DFT results

Q: What does PBE+U give for Sr2CoSi2O7 (space group #113)?
A: The magnetic moment is 0.00 μB per atom.
Experiment gives Sr2CoSi2O7 (P-421m) a saturation moment per atom of 0.2917 μB (single crystal, in a saturating field, 2 K, high-field magnetization up to 32 T).

Task: estimate the PW91 result for MnPtNi2 (space group #25) ((010) biaxial strain, ε = -2.4%).
Answer: magnetic moment 1.17 μB per atom

Task: estimate the PBEsol result for shandite-type Co3Sn2S2 ((0001) biaxial strain, ε = +0.5%).
Answer: magnetic moment 0.14 μB per atom
When unstrained Co3Sn2S2 (shandite, R-3m) is measured, the saturation moment per atom is 0.1329 μB (magnetometry).

Q: What does PBE+U give for Gd3Mn2C6 (space group P63/m)?
A: The magnetic moment is 1.70 μB per atom.